Computed values

compound, symmetry, system, method, computed smallest direct gap [eV], experiment
GeSc2Te4, -, "freestanding sheet, +2.4% uniaxial strain along a shortest lattice vector", DFT-HSE06, 1.607, -
rhombohedral BiFeO3, -, +1.2% biaxial strain in the (0001) plane, DFT-PBE, 0.944, -
WMoS3Te, P3m1, -, PBE+D3(BJ), 1.254, -
Cs2Pt3S2Se2, #42, -, DFT-PBE, 1.466, -
Sn2ScTaO6, #225, at 20 GPa, DFT-PBE, 1.809, -
wurtzite InP, P63mc, -, DFT-PBE, 0.504, "InP (P63mc): band gap = 1.42 eV (nanostructure, 300 K, photoluminescence)"
SnPtS4, P2/m, +1% biaxial strain in the (100) plane, PBE0@PBE, 2.147, -
cubic perovskite SrTiO3, -, -, DFT-HSE06, 3.777, "smallest direct gap = 3.75 eV (perovskite, ellipsometry)"